Calculated properties

r²SCAN predicts that beryllia [P4₂/mnm, tetragonal] (+3% biaxial strain in the (110) plane) has a lattice constant a of 4.640 Å, a lattice constant c of 2.764 Å, a density of 2.795 g/cm³, a mean distance to the nearest neighbour of 1.646 Å, a shortest distance from Be to its first shell of neighbours of 1.635 Å and a longest distance from Be to its first shell of neighbours of 1.690 Å. As measured, unstrained BeO (rutile, P42/mnm) has a density of 2.69 g/cm³ (high-temperature form, above about 2050 C). As measured, unstrained BeO (β, P42/mnm) has a = 4.75, c = 2.74 Å (high-temperature phase, prepared at 2100 C, X-ray diffraction).
GGA-PBEsol predicts that InNi₃ [P6₃/mmc, hexagonal] (+4.5% biaxial strain in the (11-20) plane) (remark: without LO-TO splitting) has a highest zone-center phonon of 269 cm-1.
GGA-PBEsol gives Cd₂HgS₂Se [R3m, rhombohedral] a bulk modulus of 57 GPa.
HSE gives Hf₂SbTi [P4/mmm, tetragonal] a magnetic moment of 0.41 μB/atom.
HISS gives Al₃Ga₂ [R-3m, rhombohedral] a density of states within about 0.2 eV of the Fermi level of 0.340 states/eV per atom.
GGA-PBEsol predicts that AsO₈V₂Y [I-4m2, tetragonal] has a computed smallest direct gap of 2.825 eV.
MACE-MPA-0 (machine-learned potential) gives CN₂Nb₂Ti [I4/mmm, tetragonal] a lowest optical phonon at the zone centre (negative if imaginary) of 77.18 cm⁻¹.
r²SCAN gives HgMg₂SeTe₂ [Cm, monoclinic] (remark: without LO-TO splitting) a highest zone-center phonon of 277 cm-1.
rVV10 gives S₄Sc₂Ti [Cmmm, orthorhombic] (on the lattice of Sc2HfS4) a magnetic moment of 0.14 μB/atom.
LDA predicts that BaCrF6 [R-3m] (at 4 GPa) has a volume of 12.3 Å³/atom. In experiments on BaCrF6 (R-3m) at ambient pressure, the volume is 13.83 Å³/atom (diffraction).
rev-vdW-DF2 gives AlCsS₂ [C2/c, monoclinic] a volume of 30.7 Å³/atom.
HSE06+BSE predicts that CsIO3 [Pmn21] has a binding energy of the lowest direct exciton of 1.058 eV, an energy of the lowest bright exciton of 3.422 eV and a refractive index at 589 nm with excitons of 1.913.
GGA-PBEsol gives lead niobate [C2/m, monoclinic] a mean electronic relative permittivity of 5.253 and a long-wavelength refractive index (mean over directions) of 2.292. Experiment gives PbNb2O6 (changbaiite (trigonal), R3m) a refractive index of 2.485 (at 589 nm, along c).
N12 predicts that Hg₃SSnTe₃ [Pmm2, orthorhombic] has a density of states within about 0.2 eV of the Fermi level of 0.298 states/eV per atom.
HISS predicts that Cr3Si-type GeV₃ (-1.2% uniaxial strain along [110]) has a volume of 13.0 Å³/atom. Measurements on unstrained GeV3 (Pm-3n) find a volume of 13.48 Å³/atom (diffraction).
DD-PBE0 gives gallium orthoniobate [C2/m, monoclinic] a computed smallest direct gap of 6.062 eV.
vdW-DF-C09 gives Hg2SnGeP4 [I-4] a formation energy of -0.06 eV/atom.
evGW0@PBEsol gives wurtzite magnesium selenide [P6₃mc, hexagonal] (-2.4% biaxial strain in the (10-10) plane) a computed smallest direct gap of 4.263 eV. In the lab, unstrained MgSe (zincblende, F-43m) shows a band gap of 4.0 eV.
MS0 predicts that CuRh₃ [P4/mmm, tetragonal] (remark: doubtful) has a mean Fermi velocity of 4.309 10⁵ m/s.
LDA predicts that AgCuZn2 [I4/mmm] has a density of states within about 0.2 eV of the Fermi level of 0.255 states/eV per atom and a mean Fermi velocity of 13.47 10⁵ m/s.
vdW-DF3-opt1 gives KMgNaTe₂ [I-4m2, tetragonal] an elastic constant C44 of -0.07 GPa.
PET-OMat-S (machine-learned potential) gives LaMoN₂ [P4/mmm, tetragonal] a formation energy of -1.08 eV/atom.
GGA-PBEsol predicts that N₂PRb [I4/mcm, tetragonal] (remark: doubtful) has a hole mass (harmonic mean over directions) of 1.616 m_e.
N12 gives MoO₆W [R3m, rhombohedral] a formation energy of -2.00 eV/atom.
rSCAN gives BGa₃N₃P [P3m1, trigonal] a volume of 11.6 Å³/atom.
PET-OMat-S (machine-learned potential) predicts that VMoSi2Ge2 [Cm] has a volume of 14.1 Å³/atom.
HSE predicts that Ag₂CuSn [I4/mmm, tetragonal] has an elastic constant C33 of 108.5 GPa, an elastic constant C44 of 29.70 GPa and a Poisson's ratio (Hill average) of 0.424.
EAM (force field) predicts that CoNi2Cu [R-3m] has a lowest optical phonon at the zone centre (negative if imaginary) of 94.11 cm⁻¹.
optB86b-vdW predicts that Y3Ag [P4/mmm] has a density of states within about 0.4 eV of the Fermi level of 1.371 states/eV per atom.
r²SCAN gives AlIn3N4 [P-43m] (remark: without LO-TO splitting) a highest zone-center phonon of 647 cm-1.
GGA-PBEsol predicts that La₂NbSe₈Ta [C2, monoclinic] has a lowest optical phonon at the zone centre (negative if imaginary) of 41.74 cm⁻¹.
r²SCAN gives BeGe₂N₄Zn [I-4, tetragonal] an electron effective mass of 0.26 m_e.